First-principles data

1. tetragonal NbLi3O4 [I4/mmm]: r2SCAN+D3(BJ)-ATM mean atomic volume 8.8 Å^3/atom [expt.: NbLi3O4 (C2/m): volume 9.48 Å³/atom (300 K, diffraction)]
2. trigonal ScKS2 [P-3m1]: rev-vdW-DF2 mean atomic volume 23.0 Å^3/atom [expt.: ScKS2 (R-3m): volume 22.76 Å³/atom (292 K, diffraction)]